DFT results

When the (110) surface of Nb₅Mn₄Ru (P4/mmm) (4.3 Å film) is calculated with DFT-PBEsol, the average DOS within approximately ±0.2 eV of the Fermi level is 1.180 states/eV per atom, the spin polarization near the Fermi level is -23.42 % and the maximum local spin moment is 1.680 μ_B. We ran DFT-HSE06 on a manganese-on-zinc substitution in chalcopyrite ZnSiAs₂ (I4̄2d) (1 in 10) and found that its substitution energy E_sub is 0.08 eV. When TaPt (Cmcm) is calculated with DFT-PBEsol, the average DOS within approximately ±0.2 eV of the Fermi level is 0.918 states/eV per atom and the ⟨vF⟩ is 3.340 10⁵ m/s. When the (001) surface of Ti₂W₂C₃ (C2/m) (10.3 Å film) is calculated with MACE-MPA-0 (machine-learned potential), the surface energy σ is 2.78 J m-2. We ran rMS-RPBEl on Ti2TaMo6 (C2/m) (remark: doubtful: it includes the strain energy of another functional's geometry) and found that its formation energy is -0.07 eV/atom. When La₃ScCo₄Ge₂Si₂ (I4mm) is calculated with MACE-MPA-0 (machine-learned potential) (remark: doubtful: it relaxed to a cell whose proportions differ from the given one's by over 8%), the volume per atom is 19.2 A^3/atom. When undoped BaPdI4O12 (P1) is measured, the band gap is 1.97 eV (UV-vis diffuse reflectance). We ran DFT (LDA) on Sn substituting for I (site 3 of 4) in BaPdI4O12 (P1) (8.33% Sn) and found that its calculated maximum bandgap in the neighbourhood of the Fermi energy is 1.489 eV and its calculated HOMO-LUMO gap is 0.029 eV. When ZrRuSb (F-43m) is calculated with SG4, the average DOS within approximately ±0.4 eV of the Fermi level is 1.106 states/eV per atom. We ran DD-r2SCANH on Cs2UO2Cl4 (C2/m) and found that its calculated maximum bandgap in the neighbourhood of the Fermi energy is 6.345 eV and its calculated HOMO-LUMO gap is 6.345 eV. When Ti₂Au₂AlTl (P4̄m2) is calculated with DFT (LDA) (remark: doubtful: it includes the strain energy of another functional's geometry), the ΔE_mix vs. F4̄3m TiAuAl and F4̄3m TiAuTl is -7.561 meV per atom. We ran DFT-r2SCAN on the (112̄0) surface of NiAg₂Cu₄ (R3m) (5.3 Å film) and found that its net magnetic moment μ is 0.09 μB/atom. We ran DFT-HSE06 on Ga substituting for As in ZrNi5As (P4/mmm) (1 in 4) and found that its average DOS within approximately ±0.4 eV of the Fermi level is 0.268 states/eV per atom. When HfRhCoIn (I4̄m2) is calculated with PBEsol+DMFT, the maximum long-time d-shell magnetic moment in the paramagnetic phase is 0.725 μ_B and the maximum instantaneous local moment of a d shell is 1.534 μ_B. When the (010) surface of ordered Mg₀.₅Cd₀.₅S₀.₂₅Te₀.₇₅ (Cm) (11.1 Å film) is calculated with DFT-HSE06, the mean nearest-neighbour distance is 2.622 Å, the slab thickness between the outermost nuclei is 9.656 Å and the smallest interatomic separation is 2.412 Å. We ran PET-OMat-S (machine-learned potential) on the (10-11) surface of Co2NiCu2 (R-3m) (8.5 Å film) and found that its surface energy σ is 2.08 J m-2. When the (110) surface of TaNb₂Mn₃ (P4/mmm) (8.6 Å film) is calculated with AM05, the average DOS within approximately ±0.2 eV of the Fermi level is 0.830 states/eV per atom, the spin polarization near the Fermi level is -28.40 % and the maximum local spin moment is 2.062 μ_B. We ran DFT-PBEsol on PdAu2Sn6 (C2/m) and found that its formation energy is -0.15 eV/atom. When the (110) surface of NbRh2Al (P4/mmm) (6.1 Å film) is calculated with DFT-PBEsol, the surface energy σ is 2.54 J m-2. When the (101̄0) surface of Al₃AsSb₂ (P6₃mc) (3.7 Å film) is calculated with DFT-r2SCAN, the conduction band minimum below the vacuum level is 3.47 eV. We ran HISS on a neutral phosphorus-on-indium antisite (site 4 of 4) in In₇NP₆ (Imm2) (28-atom cell) and found that its calculated maximum bandgap in the neighbourhood of the Fermi energy is 1.220 eV and its calculated HOMO-LUMO gap is 1.220 eV. When the (010) surface of Ca₂HfPbO₆ (P2₁/c) (11.6 Å film) is calculated with DFT (LDA), the ionisation energy is 6.31 eV. When an indium-on-cadmium substitution (site 1 of 3) in ordered Cd₀.₇₅Zn₀.₂₅S₀.₂₅Se₀.₇₅ (Pm) (1 in 12) is calculated with DFT-r2SCAN, the calculated maximum bandgap in the neighbourhood of the Fermi energy is 1.019 eV and the calculated HOMO-LUMO gap is 0.000 eV. In experiments on W0.5Mo0.5SSe (alloy, P63/mmc), the optical gap is 1.74 eV (nanostructure, UV-Vis absorbance). When a niobium-on-tungsten substitution in ordered W₀.₅Mo₀.₅SSe (Pmn2₁) (1 in 4) is calculated with DFT-HSE06, the calculated maximum bandgap in the neighbourhood of the Fermi energy is 0.735 eV and the calculated HOMO-LUMO gap is 0.000 eV. When a neutral scandium-on-iridium antisite in Sc₂IrCu (P4/mmm) (32-atom cell, from the pure elements) is calculated with DFT-PBEsol, the E_form is 3.06 eV. When a titanium-on-scandium substitution in ScIn₂N₃ (P3̄m1) (1 in 4) is calculated with DFT-r2SCAN, the substitution energy E_sub is 1.71 eV. We ran DFT-HSE06 on the neutral gold self-interstitial in Yb₅Au₃ (I4/mcm) (32-atom cell, Yb-rich) (remark: doubtful: it includes the strain energy of another functional's geometry) and found that its E_form is 2.09 eV. When a (10-10) film of MgZn2O3 (about 10 Å thick ({211} on the underlying cubic axes)) is calculated with HSE06+D3(BJ), the ionisation energy is 6.01 eV. When In₄Al₃As₄Sb₃ (R3m) is calculated with HISS, the calculated maximum bandgap in the neighbourhood of the Fermi energy is 0.292 eV and the calculated HOMO-LUMO gap is 0.292 eV. When neutral hydrogen in an interstitial position in Ca₅Mg (P6̄m2) (24-atom cell, Mg-rich) is calculated with r2SCAN-L (remark: doubtful: it includes the strain energy of another functional's geometry), the E_form is -0.96 eV. We ran HISS on AgAl₃ (P4/nmm) and found that its average DOS within approximately ±0.2 eV of the Fermi level is 0.252 states/eV per atom. When a gallium-on-tin substitution (site 2 of 8) in ordered Sn₀.₅Ge₀.₁₈₇₅Si₀.₃₁₂₅ (Pm) (1 in 16) is calculated with DFT-r2SCAN, the a is 8.536 Å, the b-axis lattice constant is 4.184 Å, the unit-cell parameter c is 12.86 Å, the average distance from the impurity site to the 4 nearest atoms is 2.572 Å and the ΔV_atom/V_atom is -1.579 %. We ran revTPSS on K₂AgAuZrTe₄ (C222) and found that its volume per atom is 33.0 A^3/atom.